Simulation summary

| compound | space group | case | observed | theory | remark | result |
|---|---|---|---|---|---|---|
| MoCoZn2 | P4/mmm | +2.25% shear strain between [001] and [110] | - | GGA-PBE | - | average nearest-neighbor distance 2.586 Å; shortest Mo nearest-neighbour distance 2.615 Å; maximum distance from Mo to its first-shell neighbors 2.861 Å |
| trigonal Hg₂MgTe₃ | P3m1, #156 | - | - | AM05 | - | B0 38 GPa |
| orthorhombic CoNiB₂ | Pmn2₁, #31 | - | - | PET-OMat-S (machine-learned potential) | - | volume per atom 8 A^3/atom |
| cubic K₃Sb | - | - | - | SCAN | - | lowest Γ-point phonon frequency excluding acoustic modes (imaginary reported as negative) 59.27 cm^-1 |
| orthorhombic Ba₃ZrNb₂O₉ | Cmmm, #65 | - | - | GGA-PBEsol | - | formation energy -3.1 eV atom⁻¹ |
| Ga3P2N | - | sheet | - | GGA-PBEsol | - | unit-cell edge length a 6.299 Å; average nearest-neighbor distance 1.974 Å; vertical distance between the top and bottom atoms 0.000 Å |
| orthorhombic Co₂Ti₂NiCuAl₆ | Pmm2, #25 | - | - | GGA-PBE | - | N(E) within ~0.4 eV of EF 0.684 states/eV per atom |
| rhombohedral ordered Si₀.₅Ge₀.₃Sn₀.₂ | R3m, #160 | +1.2% uniaxial strain along [0001] | - | GGA-PBEsol | - | N(E) within ~0.2 eV of EF 0.064 states/eV per atom; strain-induced change in total energy 1.346 meV/atom; stress along the uniaxial loading direction (positive for tension) 1.584 GPa |
| orthorhombic MnPtNi₂ | Pmmm, #47 | - | - | MACE-MPA-0 (machine-learned potential) | - | lowest Γ-point phonon frequency excluding acoustic modes (imaginary reported as negative) 106.1 cm^-1 |
| tetragonal CSi₃ | P-4m2, #115 | - | - | GGA-PBE | - | volume per atom 15 A^3/atom |
| orthorhombic Sr₂CuTl₂O₆ | Cmce, #64 | -2.4% uniaxial strain along [010] | - | PBE+D3(BJ) | - | N(E) within ~0.4 eV of EF 0.139 states/eV per atom |
| orthorhombic ZrGeTe₄ | Cmc2₁, #36 | - | - | r2SCAN meta-GGA | - | formation energy -0.6 eV atom⁻¹ |
| trigonal LaLuSc₂O₆ | P-3m1, #164 | -0.5% biaxial strain in the (0001) plane | - | r2SCAN meta-GGA | - | hole effective mass (harmonic mean over directions) 1.968 m₀; strain-induced change in total energy 0.698 meV/atom; half-trace of the in-plane stress tensor (compression negative) -1.257 GPa |
| tetragonal HfCrFe₂ | P4/mmm, #123 | -3.6% uniaxial strain along [001] | - | GGA-PBE | - | N(E) within ~0.2 eV of EF 1.333 states/eV per atom; mean magnitude of the group velocity on the Fermi surface 1.779 10⁵ m/s; strain-induced change in total energy 12.40 meV/atom; stress along the uniaxial loading direction (positive for tension) -7.153 GPa |
| Hf2Ti2CN3 | Cm | +0.8% biaxial strain in the (001) plane | - | PET-MAD-S 1.6 (machine-learned potential) | - | volume per atom 11 A^3/atom |
| orthorhombic Ag₂CuSn | Pmn2₁, #31 | +4.5% shear strain between [001] and [100] | - | PET-OMAD-S (machine-learned potential) | - | strain-induced change in total energy 3.555 meV/atom; shearing stress (τ) 1.421 GPa |
| tetragonal ordered InAs₀.₅Sb₀.₅ | P-4m2, #115 | - | - | GGA-PBE | doubtful: the k-mesh, or the interpolation on it, may be too coarse | arithmetic mean of the Voigt and Reuss shear moduli 19.70 GPa; VRH-averaged elastic modulus E 51.07 GPa; elastic modulus C11 70.24 GPa; elastic modulus C12 23.02 GPa; νH 0.296; calculated Vickers hardness (empirical relation) 2.975 GPa |
| NiAs-type ScTe | P63/mmc | started as NiAs type | - | PET-OMAD-S (machine-learned potential) | - | formation energy -1.2 eV atom⁻¹ |
| cubic Ni₄N | P-43m, #215 | -1% biaxial strain in the (001) plane | - | PET-MAD-S 1.6 (machine-learned potential) | - | volume per atom 10 A^3/atom |
| Pb2ZrSnO6 | Amm2 | -2% biaxial strain in the (001) plane | - | GGA-PBEsol | - | volume per atom 14 A^3/atom |
| NbTi3O8 | P2/m | +2% biaxial strain in the (010) plane, other dimensions held | - | vdW-DF-cx | doubtful | N(E) within ~0.4 eV of EF 0.317 states/eV per atom |
| tetragonal RuNiAl₃ | I4mm, #107 | at 5 GPa | - | GGA-PBE | - | relative volume variation -3.015 % |
| Tl3NSe3 | R3m | - | - | SevenNet-l3i5 (machine-learned potential) | - | formation energy 0.0 eV atom⁻¹ |
| diamond cubic Sn | - | - | Sn (alpha-Sn, diamond structure, Fd-3m): highest zone-centre phonon = 197 cm⁻¹ (film, Raman spectroscopy) | r2SCAN meta-GGA | without LO-TO splitting | maximum zone-center phonon frequency (no LO-TO splitting) 192 cm^-1 |